{"compound": "vanadium carbide (VC)", "space_group": "Cmcm", "method": "DFT-PBEsol", "near-Fermi-level density of states (DOS, window half-width ≈ 0.2 eV) [states/eV per atom]": 0.511, "average electron speed at the Fermi level [10⁵ m/s]": 4.642}
{"compound": "AlZr4", "space_group": "I4/m", "method": "r2SCAN-L", "near-Fermi-level density of states (DOS, window half-width ≈ 0.2 eV) [states/eV per atom]": 1.272}
{"compound": "SbP3", "space_group": "R32", "system": "constrained to the AsP3 lattice", "method": "DFT (r2SCAN)", "near-Fermi-level density of states (DOS, window half-width ≈ 0.2 eV) [states/eV per atom]": 0.383, "average electron speed at the Fermi level [10⁵ m/s]": 4.474}
{"compound": "CuLaBaO4", "space_group": "I4mm", "system": "+1% (001) biaxial strain", "method": "HLE17", "near-Fermi-level density of states (DOS, window half-width ≈ 0.2 eV) [states/eV per atom]": 0.286}
{"compound": "CaScCu2Pb2", "space_group": "P-3m1", "method": "vdW-DF3-opt2", "near-Fermi-level density of states (DOS, window half-width ≈ 0.2 eV) [states/eV per atom]": 0.469}
{"compound": "NbV2Sb", "space_group": "Ama2", "method": "hybrid DFT (HSE06)", "near-Fermi-level density of states (DOS, window half-width ≈ 0.2 eV) [states/eV per atom]": 0.246}
{"compound": "MnCrCaP2", "space_group": "I-4m2", "system": "+1.5% (100) biaxial strain", "method": "vdW-DF2", "near-Fermi-level density of states (DOS, window half-width ≈ 0.2 eV) [states/eV per atom]": 0.514, "spin polarisation near the Fermi level [%]": -6.51, "maximum local spin moment [μB]": 1.762}
{"compound": "Ga3AsSb2", "space_group": "P3m1", "method": "r2SCAN+D3(BJ)", "near-Fermi-level density of states (DOS, window half-width ≈ 0.2 eV) [states/eV per atom]": 0.019}
{"compound": "NbZr2HfN4", "space_group": "Pmm2", "method": "DFT (r2SCAN)", "near-Fermi-level density of states (DOS, window half-width ≈ 0.2 eV) [states/eV per atom]": 0.359}
{"compound": "InGa4As3Sb2", "space_group": "R3m", "method": "OFR2", "near-Fermi-level density of states (DOS, window half-width ≈ 0.2 eV) [states/eV per atom]": 0.025}
{"compound": "MoNb2Zr", "space_group": "P4/mmm", "method": "LAK", "near-Fermi-level density of states (DOS, window half-width ≈ 0.2 eV) [states/eV per atom]": 1.232, "average electron speed at the Fermi level [10⁵ m/s]": 3.975}
{"compound": "InCuSb", "space_group": "P4/nmm", "method": "DFT-PBEsol", "near-Fermi-level density of states (DOS, window half-width ≈ 0.2 eV) [states/eV per atom]": 0.405, "Hill-averaged shear modulus GH [GPa]": 16.80, "VRH Young's modulus [GPa]": 46.84, "single-crystal elastic constant C11 [GPa]": 95.03, "single-crystal elastic constant C12 [GPa]": 80.24, "single-crystal elastic constant C13 [GPa]": 48.32}
{"compound": "Rh7Ti", "space_group": "Fm-3m", "method": "optB86b-vdW", "near-Fermi-level density of states (DOS, window half-width ≈ 0.2 eV) [states/eV per atom]": 0.891}
{"compound": "Au4AgSn3", "space_group": "Pmm2", "system": "+2% uniaxial strain along [001]", "method": "DFT-PBEsol", "near-Fermi-level density of states (DOS, window half-width ≈ 0.2 eV) [states/eV per atom]": 0.383}
{"compound": "Al3PtRu2", "space_group": "Cmmm", "method": "DFT (r2SCAN)", "near-Fermi-level density of states (DOS, window half-width ≈ 0.2 eV) [states/eV per atom]": 0.218, "intraband plasma frequency ωp (isotropic average) [eV]": 5.239, "direction-averaged ρλ [10⁻¹⁶ Ω m²]": 15.42}
{"compound": "NaK3N4Br2", "space_group": "Cm", "method": "hybrid DFT (HSE06)", "near-Fermi-level density of states (DOS, window half-width ≈ 0.2 eV) [states/eV per atom]": 0.326}
{"compound": "ZnCu3Y2", "space_group": "R-3m", "method": "hybrid DFT (HSE06)", "near-Fermi-level density of states (DOS, window half-width ≈ 0.2 eV) [states/eV per atom]": 0.530}
{"compound": "Cu4Mo", "space_group": "R-3m", "system": "constrained to the MoPd4 lattice", "method": "DFT (r2SCAN)", "near-Fermi-level density of states (DOS, window half-width ≈ 0.2 eV) [states/eV per atom]": 0.550}
{"compound": "MoPt3Al2", "space_group": "P4/mmm", "method": "DFT (r2SCAN)", "near-Fermi-level density of states (DOS, window half-width ≈ 0.2 eV) [states/eV per atom]": 0.465}
{"compound": "CdCa4Ba", "space_group": "P4/mmm", "system": "-1.5% (001) biaxial strain", "method": "AM05", "near-Fermi-level density of states (DOS, window half-width ≈ 0.2 eV) [states/eV per atom]": 1.159, "average in-plane stress (tensile positive) [GPa]": -0.370}
{"compound": "GaInIr2", "space_group": "P4/mmm", "method": "DFT (r2SCAN)", "near-Fermi-level density of states (DOS, window half-width ≈ 0.2 eV) [states/eV per atom]": 0.294, "average electron speed at the Fermi level [10⁵ m/s]": 8.390}
{"compound": "Ni2Pt2V", "space_group": "C2/m", "method": "WC", "near-Fermi-level density of states (DOS, window half-width ≈ 0.2 eV) [states/eV per atom]": 1.362}
{"compound": "Zn4FeMn", "space_group": "P4/mmm", "method": "TM", "near-Fermi-level density of states (DOS, window half-width ≈ 0.2 eV) [states/eV per atom]": 0.545, "spin polarisation near the Fermi level [%]": -29.50, "maximum local spin moment [μB]": 3.073}
{"compound": "BiPbAu", "space_group": "F-43m", "method": "DFT (LDA)", "near-Fermi-level density of states (DOS, window half-width ≈ 0.2 eV) [states/eV per atom]": 0.408, "average electron speed at the Fermi level [10⁵ m/s]": 8.079}
{"compound": "Cu2Sb-type manganese aluminum germanide", "experiment": "ordered moment = 1.4 μB (powder, for Mn, neutron diffraction)", "method": "DFT (r2SCAN)", "near-Fermi-level density of states (DOS, window half-width ≈ 0.2 eV) [states/eV per atom]": 0.326, "spin polarisation near the Fermi level [%]": 47.02, "maximum local spin moment [μB]": 2.599}
{"compound": "AlRh2Mg", "space_group": "P4/mmm", "method": "DFT (r2SCAN)", "near-Fermi-level density of states (DOS, window half-width ≈ 0.2 eV) [states/eV per atom]": 0.277, "average electron speed at the Fermi level [10⁵ m/s]": 7.780, "intraband plasma frequency ωp (isotropic average) [eV]": 6.107, "basal-plane Drude plasma energy ħω_p [eV]": 6.228, "c-axis Drude plasma frequency [eV]": 5.857, "direction-averaged ρλ [10⁻¹⁶ Ω m²]": 11.62}
{"compound": "TaSiP", "space_group": "P4/nmm", "method": "SG4", "near-Fermi-level density of states (DOS, window half-width ≈ 0.2 eV) [states/eV per atom]": 0.226}
{"compound": "AuInSn", "space_group": "P42/mmc", "method": "DFT (LDA)", "near-Fermi-level density of states (DOS, window half-width ≈ 0.2 eV) [states/eV per atom]": 0.331}
{"compound": "AlCuPdIr", "space_group": "F-43m", "system": "+1% axial strain in the [110] direction", "method": "LDA (VWN)", "near-Fermi-level density of states (DOS, window half-width ≈ 0.2 eV) [states/eV per atom]": 0.376, "average electron speed at the Fermi level [10⁵ m/s]": 5.437}
{"compound": "cobalt digermanide (CoGe2)", "space_group": "Pnnm", "method": "r2SCAN+rVV10", "near-Fermi-level density of states (DOS, window half-width ≈ 0.2 eV) [states/eV per atom]": 0.416}
{"compound": "molybdenum triboride (MoB3)", "space_group": "R-3m", "system": "+1.6% (0001) biaxial strain", "method": "hybrid DFT (HSE06)", "near-Fermi-level density of states (DOS, window half-width ≈ 0.2 eV) [states/eV per atom]": 0.096, "strain energy [meV/atom]": 8.795, "average in-plane stress (tensile positive) [GPa]": 9.639}
{"compound": "Zn6HfSc2", "space_group": "P6/mmm", "method": "optB88-vdW", "near-Fermi-level density of states (DOS, window half-width ≈ 0.2 eV) [states/eV per atom]": 0.741}